DFT results

* wurtzite LiBr: DD-r2SCANH with spin-orbit coupling computed band-gap energy 7.88 eV [experiment: LiBr (Fm-3m): band gap = 7.9 eV]
* K2NaGaAs2 (Ibam): DFT-HSE06 computed band-gap energy 1.70 eV
* BaSn3 (P6_3/mmc, No. 194): r2SCAN+rVV10 computed band-gap energy 0.00 eV [experiment: band gap = 0 eV (metallic, no gap)]
* K2U3Te4O18 (P-1, No. 2): DFT-HSE06 computed band-gap energy 3.80 eV
* LiTiNbO5 (Pnma, No. 62): DFT-HSE06 computed band-gap energy 4.37 eV
* SrInAlSe4 (P4/nbm, No. 125): r2SCAN+rVV10 computed band-gap energy 1.98 eV
* Y36W5SeO72 (P-1, No. 2): DFT-HSE06 computed band-gap energy 4.46 eV
* SrTiSi2O7 (Cmcm): DFT-HSE06 computed band-gap energy 5.81 eV
* Mg2InSbN4 (Pmn21): DFT-HSE06 computed band-gap energy 2.24 eV
* Ruddlesden-Popper Rb2SrNb2O7: DFT-HSE06 computed band-gap energy 2.92 eV
* Co8Ni (I4/mmm, No. 139): DFT-r2SCAN computed band-gap energy 0.00 eV
* Gd6WO12 (R-3): DFT-HSE06 computed band-gap energy 4.40 eV
* Cd3Se2S (Cc): DD-RSH-CAM with spin-orbit coupling computed band-gap energy 2.09 eV
* Ba16Mn7VO32 (C2/m, No. 12): r2SCAN+U computed band-gap energy 0.66 eV
* Th2Ni5B4 (C2/m, No. 12): DFT-r2SCAN computed band-gap energy 0.00 eV
* Pb2Te5 (P1): DFT-HSE06 computed band-gap energy 0.23 eV
* KSO2Br (Pmmn): DFT-HSE06 computed band-gap energy 2.68 eV
* Sb4O5Br2 (P2_1/c, No. 14): DFT-HSE06 computed band-gap energy 3.15 eV [experiment: band gap = 3.4 eV (powder, UV-vis absorption edge)]
* Cu2ZnGeTe2S2 (C2, No. 5): DFT-HSE06 computed band-gap energy 1.06 eV
* Ga2AlSb3 (I-4m2, No. 119): DFT-HSE06 computed band-gap energy 1.18 eV
* Sr2Ta2O7 (Cmcm): evGW0 computed band-gap energy 5.37 eV [experiment: band gap = 4.6 eV (powder)]
* Al2CO (R-3m), start: r²SCAN: GW (G₀W₀@r2SCAN) computed band-gap energy 2.30 eV
* ZnHfO3 (R-3c): DFT-HSE06 computed band-gap energy 5.25 eV
* Sr16Ge15RuO48 (Fm-3m, No. 225): r2SCANh computed band-gap energy 0.95 eV
* Ba16MnHf7O32 (P4/mmm, No. 123): PBE0 computed band-gap energy 3.63 eV
* AgTaWO6 (R3, No. 146): DFT-HSE06 computed band-gap energy 3.08 eV
* ThCr2Si2-type NpCo2Si2: DFT-r2SCAN computed band-gap energy 0.00 eV
* ordered Sn0.875Si0.125O2 (Immm, No. 71): G0W0 with spin-orbit coupling computed band-gap energy 3.58 eV
* HfGe11N16 (Pm): r2SCANh computed band-gap energy 3.46 eV
* NbMoN2 (Pmmn): DFT-HSE06 computed band-gap energy 0.00 eV
* DyRu2Si2 (I4/mmm): DFT-r2SCAN (remark: 4f levels left out) computed band-gap energy 0.00 eV
* ScIn3S6 (R3, No. 146): DD-RSH-CAM with spin-orbit coupling computed band-gap energy 2.57 eV